tetragonal Sc2CoGa (#123)
functional: MGGAC
density of electronic states g(E) within roughly 0.2 eV on either side of the Fermi level: 0.414 states/eV per atom
avg. Fermi velocity vF: 4.572 10⁵ m/s
spin polarisation near the Fermi level: 9.95 %
maximum atom-resolved spin moment: 1.476 μB

monoclinic HgZn4S2Te3 (#8)
functional: r2SCAN
me*: 0.12 m_e

rhombohedral Cd4Pb3S6Se (#160)
functional: SOGGA11
computed bandgap energy: 1.48 eV

InAs (Cmcm)
functional: PBEsol
formation energy from the elements: -0.06 eV atom⁻¹
observed: InAs (F-43m): formation enthalpy -0.304 eV/atom (298 K)

tetragonal CoNi2Ge (#123)
functional: PBEsol
average volume per atom: 10.9 Å3/atom

C6H14N4O6 (P21/c), +4.5% biaxial strain in the (100) plane
functional: HSE06+D3
computed bandgap energy: 4.68 eV

TlHBr2 (I4/mcm)
functional: r2SCAN
average volume per atom: 28.0 Å3/atom

tetragonal Ba2OsN2 (#139)
functional: PBEsol
average volume per atom: 22.0 Å3/atom

Tl3SO3F3 (R3)
functional: r2SCAN
me*: 2.40 m_e

trigonal KTlZn2P2 (#164)
functional: vdW-DF-cx
average volume per atom: 23.7 Å3/atom

cotunnite hafnium oxide (#62), +2% uniaxial strain parallel to [010]
functional: BEEF-vdW
computed bandgap energy: 3.74 eV
observed: unstrained HfO2 (P21/c): band gap 5.9 eV

monoclinic NbZrN2 (#12)
functional: PET-OMat-S (machine-learned potential)
lowest zone-center optical phonon frequency (negative if imaginary): -63.07 cm^-1

orthorhombic aluminum titanate (#58)
functional: WC
computed direct band gap: 3.768 eV

cubic Cr7Ge (#200)
functional: r2SCAN
reflectance (589 nm): 66.63 %
n(589 nm): 4.244
n(193 nm): 1.202
optical extinction coefficient at a wavelength of 193 nm: 2.551

monoclinic MoV2Te4 (#12)
functional: r2SCAN
remark: doubtful: it includes the strain energy of another functional's geometry
formation energy from the elements: -0.36 eV atom⁻¹

PtPdLiGa (P4mm)
functional: PBEsol
remark: doubtful: the cell is unstable against strain in DFT
elastic stiffness c11: 126.5 GPa
elastic stiffness c12: 169.3 GPa
elastic stiffness c13: 106.6 GPa
elastic stiffness c33: 219.8 GPa
elastic stiffness c44: 68.28 GPa

orthorhombic Ce2Cu2Cd (#71)
functional: PET-OMat-S (machine-learned potential)
average volume per atom: 21.7 Å3/atom

trigonal Ba3MgTa2Se9 (#164)
functional: HSE06
computed direct band gap: 0.838 eV
hole conductivity effective mass (directional harmonic mean): 0.447 m_e

tetragonal MgSc4Al5 (#123), -1.5% (001) biaxial strain
functional: mBEEF
computed bandgap energy: 0.00 eV

rhombohedral RbLaS2 (#166)
functional: rMGGAC
hole conductivity effective mass (directional harmonic mean): 0.882 m_e

rhombohedral potassium hexafluorophosphate (#148), strained +3.6% in shear between [0001] and [11-20]
functional: GW (G0W0 from r²SCAN)
remark: doubtful: the cell may not be fully relaxed
computed bandgap energy: 12.69 eV

triclinic C6H6N2O2Te (#2), +1% (001) biaxial strain
functional: DD-r²SCANH
computed direct band gap: 4.287 eV

HgMgTe2 (P63mc)
functional: PET-OMAD-S (machine-learned potential)
formation energy from the elements: -0.47 eV atom⁻¹

tetragonal TaNbRe4Mo2 (#115)
functional: PET-OMat-S (machine-learned potential)
elastic stiffness c44: 116.0 GPa
Poisson's ratio from the Hill-averaged bulk and shear moduli: 0.312
polycrystalline longitudinal elastic wave velocity vl: 5.204 km/s
polycrystalline shear wave velocity: 2.719 km/s
Debye temperature from elastic constants: 360.0 K

hexagonal CsSrCO3F (#187), -1% (11-20) biaxial strain
functional: TASK
me*: 1.41 m_e

RbSbTe2 (R3m)
functional: HSE06
formation energy from the elements: -0.56 eV atom⁻¹

orthorhombic In2GaBP4 (#39)
functional: HSE06
theoretical density: 4.477 g/cm3
mean nearest-neighbour distance: 2.224 Å
lattice parameter a: 7.744 Å
b lattice parameter: 7.605 Å
lattice constant c: 10.94 Å

orthorhombic sodium disulfide (#64)
functional: PBEsol
theoretical density: 2.084 g/cm3
mean nearest-neighbour distance: 2.466 Å
lattice parameter a: 7.663 Å
b lattice parameter: 7.808 Å
lattice constant c: 5.865 Å
mean first-shell distance ⟨R⟩ for the S site: 2.145 Å
observed: NaS (α, Na2O2 type, P-62m): density 2.01 g/cm³

orthorhombic Zn2SnGeN4 (#31), +1.5% (010) biaxial strain
functional: r2SCAN
me*: 0.12 m_e

AuIn (P21/m)
functional: LDA
remark: doubtful: it includes the strain energy of another functional's geometry
formation energy from the elements: -0.23 eV atom⁻¹
observed: AuIn (phase not stated): formation enthalpy -10.8 kcal/mol (298.15 K)

TaNb2WC4 (R-3m), R-3m order with 20% unlike pairs
functional: HSE06
computed bandgap energy: 0.00 eV

CaIrO3-type magnesium metagermanate
functional: LDA
hole conductivity effective mass (directional harmonic mean): 1.671 m_e